Simulation summary

boron thiophosphate (P-42c, No. 112) | rev-vdW-DF2 | theoretical E_g 2.27 eV; vs measured: BPS4 (alloy, Ibam): band gap = 3.3 eV (UV-vis-NIR spectroscopy)
TaZrN3 (Cm, No. 8) | r2SCAN | magnetic moment per atom 0.00 Bohr magnetons per atom
Ru3Tc (P6_3/mmc, No. 194), (20-21) facet | r2SCAN | surface energy γ 3.19 J/m²
SnBiF5 (Pmn2_1, No. 31) | r2SCAN+rVV10 | calculated density 6.78 g/cm³ | energy relative to competing phases 13 meV per atom | cohesive energy (E_coh) 4.05 eV atom⁻¹
CrRu4Ga2Al (R-3m) | r2SCAN (remark: the magnetic order is undecided) | largest atom-resolved magnetic moment 2.43 μB | magnetisation μ_0M 0.00 T | Fermi-level spin polarization magnitude 0.00 % | ferromagnetic stabilization energy relative to the lowest competing magnetic order 0.0 meV per magnetic atom
BaGeAs2 (I-42d, No. 122), (1 0 0) facet | r2SCAN | surface energy γ 0.60 J/m²
CeCsBCO6 (Cc, No. 9) | a learned potential, on a structure that the potential relaxed and DFT didn't | mean atomic volume of the structure optimised with a machine-learned potential and not with DFT 14.11 Å³/atom | MLFF formation energy E_form of the MLFF-optimised structure without DFT re-optimisation -2.602 eV atom⁻¹ | ML-potential decomposition energy (negative if stable, structure relaxed by the potential and not by DFT) 51 meV per atom
PtIrRhCo3 (R3, No. 146) | r2SCAN | largest atom-resolved magnetic moment 2.17 μB | magnetisation μ_0M 1.16 T | Fermi-level spin polarization magnitude 53 % | ferromagnetic stabilization energy relative to the lowest competing magnetic order 133.5 meV per magnetic atom
ScLiGeS4 (P4_122, No. 91) | HSE06 | theoretical E_g 2.00 eV
In2ZnGeN4 (I-4, No. 82) | r2SCAN | calculated density 6.60 g/cm³ | energy relative to competing phases 35 meV per atom | cohesive energy (E_coh) 3.85 eV atom⁻¹
TcFe10Cu7O24 (C2/m, No. 12) | r2SCAN | calculated density 5.56 g/cm³ | energy relative to competing phases 36 meV per atom | cohesive energy (E_coh) 4.88 eV atom⁻¹
CoCuBi2O6 (P1, No. 1) | HSE06+D3 | magnetic moment per atom 0.00 Bohr magnetons per atom
Al2Ta2Hf3Si (Cmcm, No. 63), (0 0 1) facet | r2SCAN | vacuum work function 3.68 eV
NiKC13NF4 (P1, No. 1) | r2SCAN+rVV10 | volume 13.3 Å³/atom
PtNiF6 (Fm-3m, No. 225), (1 0 0) facet | r2SCAN | surface energy γ 0.40 J/m²
CuAg2AsS4 (I-42m, No. 121) | r2SCAN+rVV10 | magnetic moment per atom 0.00 Bohr magnetons per atom
Fe12LaKO20 (F23, No. 196) | r2SCAN+U, by a search for non-collinear orders | total magnetic moment allowing for noncollinear order 0.00 μB per formula unit
Sn2Ti5Si (I4/mcm, No. 140) | r2SCAN | magnetic moment per atom 0.00 Bohr magnetons per atom
Co5Al2Te3 (P-3m1) | r2SCAN+rVV10 | volume 16.6 Å³/atom
PdSe2O7 (I4/m, No. 87), (1 0 0) facet | r2SCAN+rVV10 | vacuum work function 8.52 eV
TaGa2Te5 (P-1, No. 2) | r2SCAN+rVV10 | magnetic moment per atom 0.00 Bohr magnetons per atom
MgCoNi (Imma), (112) surface | r2SCAN | vacuum work function 3.86 eV
TiVO7N (P2_1/m, No. 11) | r2SCAN+rVV10 | calculated density 2.82 g/cm³ | energy relative to competing phases 43 meV per atom | cohesive energy (E_coh) 5.40 eV atom⁻¹
Fe5GeSi4 (R-3m, No. 166), u: 7.3, double counting: fixed, bands: pbesol, kelvin: 600 | PBEsol+DMFT at 600 K with U = 7.3 eV and a fixed double counting, paramagnetic | E_g (DMFT, paramagnetic) 0.0 eV | effective mass enhancement from dynamical mean-field theory 1.54 | electronic specific heat coefficient γ per formula unit from dynamical mean-field theory 16.7 mJ/(mol K²) | largest persistent on-site moment along one axis in the paramagnetic DMFT solution 0.45 μB | largest single-axis instantaneous local moment from dynamical mean-field theory 1.70 μB
V5Rh3 (P-4m2), (001) surface | r2SCAN | surface energy γ 2.73 J/m²
AlPdAg2 (Pmma, No. 51) | r2SCAN | magnetic moment per atom 0.00 Bohr magnetons per atom
CuNi4Se5 (Cmcm) | r2SCAN+rVV10 | calculated density 7.22 g/cm³ | energy relative to competing phases 37 meV per atom | cohesive energy (E_coh) 4.03 eV atom⁻¹ | density of states at the Fermi energy 0.40 per eV per atom
Be3Pd2Co (P-3m1, No. 164) | r2SCAN | bulk modulus B 173 GPa
Ti4Zn3CuN8 (P1, No. 1) | r2SCAN | calculated density 4.93 g/cm³ | energy relative to competing phases 111 meV per atom | cohesive energy (E_coh) 5.02 eV atom⁻¹
CuCd3O4 (Pmma) | r2SCAN+U | magnetic moment per atom 0.00 Bohr magnetons per atom
pyrite FeS2 (Pa-3) | the RPA on formation and cohesion (on r2SCAN's orbitals) | formation energy in the random phase approximation -0.57 eV atom⁻¹ | cohesive energy in the random-phase approximation 3.80 eV atom⁻¹; vs measured: formation enthalpy = -178.2 kJ/mol, or -0.6156 eV/atom, cohesive energy = 1152.1 kJ/mol (298.15 K, atomisation enthalpy at 298 K)
V5Mn6Mg9O20 (I-4m2, No. 119) | r2SCAN+U | calculated density 4.64 g/cm³ | energy relative to competing phases 52 meV per atom